Simulation summary

At the SevenNet-l3i5 (machine-learned potential) level, PbTiO2S [Amm2] shows a volume per atom of 16 Å^3/atom. According to GGA-PBE, hexagonal CaAgP [P-62m] has a volume per atom of 20 Å^3/atom. Measurements on it find a volume of 19.93 Å³/atom (diffraction). At the rigid-ion Morse (force field) level, Ba2ZrTiO6 [P4/mmm] (+0.8% uniaxial strain along [001]) shows a volume per atom of 14 Å^3/atom. At the GGA-PBEsol level, CsBiF4 [R-3m] shows a volume per atom of 20 Å^3/atom.